PBEsol gives a neutral missing Si atom (V_{Si}) in ZrTi2SiO8 (space group Cmmm, orthorhombic) (48 atoms per supercell) a calculated maximum bandgap in the neighbourhood of the Fermi energy of 1.880 eV and a calculated HOMO-LUMO gap of 0.000 eV.

HSE06 gives a Hg-on-Cd substitution (Hg_{Cd}) in CdZnGeO4 (space group Cmcm, orthorhombic) (1 of 4 replaced) a calculated maximum bandgap in the neighbourhood of the Fermi energy of 2.503 eV and a calculated HOMO-LUMO gap of 2.503 eV.

HSE12 predicts that a Sn-on-Mo substitution (Sn_{Mo}) in tetragonal SrMoO4 (1 of 4 replaced) (remark: doubtful) has a calculated maximum bandgap in the neighbourhood of the Fermi energy of 2.813 eV.

HISS gives a neutral missing S atom (V_{S}) (4-fold site) in MnCr2S4 (space group P-1, triclinic) (28 atoms per supercell) a calculated maximum bandgap in the neighbourhood of the Fermi energy of 0.998 eV, a calculated HOMO-LUMO gap of 0.998 eV, a net spin magnetisation per cell of 0.000 μ_B and a maximum local spin moment of 4.373 μ_B.

LDA gives a Si-on-As substitution (Si_{As}) in a sheet of InAsS3 (1 of 4 replaced) a calculated maximum bandgap in the neighbourhood of the Fermi energy of 0.551 eV and a calculated HOMO-LUMO gap of 0.000 eV.

DSH gives a neutral K interstitial in KHBrI (space group Pm) (48-atom cell) a calculated maximum bandgap in the neighbourhood of the Fermi energy of 5.196 eV and a maximum local spin moment of 0.020 μ_B.

r2SCAN gives a neutral Ca self-interstitial (Ca_{i}) in 6H-perovskite Ba3CaRu2O9 (30 atoms per supercell) (remark: not the ground state; doubtful: a missing or small moment may come from starting with too little spin, or none) a calculated maximum bandgap in the neighbourhood of the Fermi energy of 0.286 eV and a calculated HOMO-LUMO gap of 0.286 eV.

WC predicts that a C-on-O substitution (C_{O}) (site 2 of 3) in thortveitite-type In2Ge2O7 (space group C2/m, monoclinic) (14.3% C doping) has a calculated maximum bandgap in the neighbourhood of the Fermi energy of 1.010 eV and a calculated HOMO-LUMO gap of 1.010 eV. Experimentally, undoped In2Ge2O7 (C2/m) has a band gap of 4.43 eV.

HSE06 gives Na2PbI4 (space group Cmmm) a calculated maximum bandgap in the neighbourhood of the Fermi energy of 3.598 eV and a calculated HOMO-LUMO gap of 3.598 eV.

HSE06+D3(BJ) predicts that a neutral missing Ga atom (V_{Ga}) in In2GaSe3 (space group C2/m, monoclinic) (36 atoms per supercell) has a calculated maximum bandgap in the neighbourhood of the Fermi energy of 0.777 eV, a calculated HOMO-LUMO gap of 0.759 eV, a net spin magnetisation per cell of 1 μ_B and a maximum local spin moment of 0.500 μ_B.

HSE06 predicts that In2Al5Sb7 (space group I-4m2, tetragonal) has a calculated maximum bandgap in the neighbourhood of the Fermi energy of 1.582 eV and a calculated HOMO-LUMO gap of 1.582 eV.

rMS-RPBEl predicts that Pb substituting for Ga in Sr3Ga3Ge2TaO14 (space group P321) (1 in 6) (remark: doubtful) has a calculated maximum bandgap in the neighbourhood of the Fermi energy of 1.836 eV.

r2SCAN+D4 gives a Bi-on-Cd substitution (Bi_{Cd}) (site 1 of 2) in ordered Mg0.25Cd0.75Te (space group Amm2, orthorhombic) (16.7% Bi doping) a calculated maximum bandgap in the neighbourhood of the Fermi energy of 0.296 eV and a calculated HOMO-LUMO gap of 0.000 eV.

r2SCAN+D3(BJ) predicts that a Mg-on-Cu substitution (Mg_{Cu}) in orthorhombic CuGeO3 (space group Pmma, orthorhombic) (25% Mg doping) (remark: not the ground state) has a calculated maximum bandgap in the neighbourhood of the Fermi energy of 1.154 eV and a calculated HOMO-LUMO gap of 1.154 eV. Experiment gives undoped CuGeO3 (Pmma) an optical gap of 3.5 eV (roughly, at an unstated temperature, from the absorption edge).

HSE06 gives a neutral In-on-Al antisite (site 1 of 2) in Sc2InAl2N5 (space group Imm2) (50-atom cell) a calculated maximum bandgap in the neighbourhood of the Fermi energy of 2.661 eV and a calculated HOMO-LUMO gap of 2.661 eV.

DD-r2SCANH predicts that P substituting for O (site 3 of 4) in Be2La2O5 (space group C2/c) (1 in 20) (remark: doubtful) has a calculated maximum bandgap in the neighbourhood of the Fermi energy of 2.713 eV.

evGW0@r2SCAN gives VSe (space group Cmcm, orthorhombic) a calculated maximum bandgap in the neighbourhood of the Fermi energy of 1.803 eV and a calculated HOMO-LUMO gap of 1.803 eV.

PBE0 gives orthorhombic perovskite SrZrO3 (space group Pnma, orthorhombic) a calculated maximum bandgap in the neighbourhood of the Fermi energy of 6.073 eV and a calculated HOMO-LUMO gap of 6.073 eV.

HISS gives Hf2Zr2S5Se3 (space group P3m1, trigonal) a calculated maximum bandgap in the neighbourhood of the Fermi energy of 1.599 eV and a calculated HOMO-LUMO gap of 1.599 eV.

HSE06 predicts that a neutral missing Ru atom (V_{Ru}) in glaserite-type Rb3NaRu2O8 (42 atoms per supercell) has a calculated maximum bandgap in the neighbourhood of the Fermi energy of 2.507 eV, a calculated HOMO-LUMO gap of 2.507 eV, a net spin magnetisation per cell of 16 μ_B and a maximum local spin moment of 1.594 μ_B.

HSE06 predicts that a neutral Rb vacancy (site 1 of 2) in Rb2CaThSe4 (space group P2/m) (32-atom cell) has a calculated maximum bandgap in the neighbourhood of the Fermi energy of 2.951 eV and a calculated HOMO-LUMO gap of 0.000 eV.

HSE06+SOC gives KAcSeTe (space group R3m, rhombohedral) a calculated maximum bandgap in the neighbourhood of the Fermi energy of 2.498 eV and a calculated HOMO-LUMO gap of 2.498 eV.

LDA gives a Sn-on-Cu substitution (Sn_{Cu}) in chalcopyrite CuAlS2 (1 of 10 replaced) a calculated maximum bandgap in the neighbourhood of the Fermi energy of 1.445 eV and a calculated HOMO-LUMO gap of 0.000 eV. Measurements on undoped CuAlS2 (I-42d) find a band gap of 3.5 eV (optical absorption and thermoreflectance).

r2SCAN gives Sb substituting for Ge (next to 3 Si and 1 Sn) in SnSi5Ge6 (space group P2) (1 in 12) a calculated maximum bandgap in the neighbourhood of the Fermi energy of 0.612 eV and a calculated HOMO-LUMO gap of 0.000 eV.

HSE06 gives neutral antisite I on the Te sublattice (I_{Te}) in tetragonal Rb2TeI6 (36 atoms per supercell) a calculated maximum bandgap in the neighbourhood of the Fermi energy of 0.942 eV, a calculated HOMO-LUMO gap of 0.942 eV, a net spin magnetisation per cell of 1 μ_B and a maximum local spin moment of 0.272 μ_B. When undoped Rb2TeI6 (P4/mnc) is measured, the optical gap is 1.46 eV (300 K, diffuse reflectance).

r2SCAN gives SrAl4O7 (space group C2/c) a calculated maximum bandgap in the neighbourhood of the Fermi energy of 4.475 eV and a calculated HOMO-LUMO gap of 4.475 eV. In the lab, SrAl4O7 (C2/c) shows an optical gap of 5.11 eV (powder, doped with 15% Dy3+, combustion synthesis, UV absorption).

BLYP predicts that CsSrF3 (space group P4/mbm, tetragonal) has a calculated maximum bandgap in the neighbourhood of the Fermi energy of 6.455 eV and a calculated HOMO-LUMO gap of 6.455 eV.

r2SCAN+SOC predicts that Zr substituting for In in InS (space group Pnnm) (1 in 16) has a calculated maximum bandgap in the neighbourhood of the Fermi energy of 0.718 eV and a calculated HOMO-LUMO gap of 0.000 eV. Measurements on undoped InS (orthorhombic, Pnnm) find a band gap of 2.11 eV (single crystal, 10 K, optical absorption).

HSE06 predicts that CuWO3F2 (space group P2_1/m, monoclinic) has a calculated maximum bandgap in the neighbourhood of the Fermi energy of 4.280 eV, a calculated HOMO-LUMO gap of 4.280 eV and a maximum local spin moment of 0.805 μ_B.

HSE06 predicts that Ag2PbMnCl6 (space group R-3, rhombohedral) has a calculated maximum bandgap in the neighbourhood of the Fermi energy of 4.109 eV, a calculated HOMO-LUMO gap of 4.109 eV and a maximum local spin moment of 4.620 μ_B.

r2SCAN+rVV10 gives a Cu-on-Zn substitution (Cu_{Zn}) (site 6 of 8) in ordered ZnS0.375Te0.625 (space group Pm, monoclinic) (1 of 16 replaced) a calculated maximum bandgap in the neighbourhood of the Fermi energy of 0.789 eV and a calculated HOMO-LUMO gap of 0.000 eV.

HSE12s predicts that FeSeS (space group P2_13, cubic) has a calculated maximum bandgap in the neighbourhood of the Fermi energy of 2.341 eV and a calculated HOMO-LUMO gap of 2.341 eV.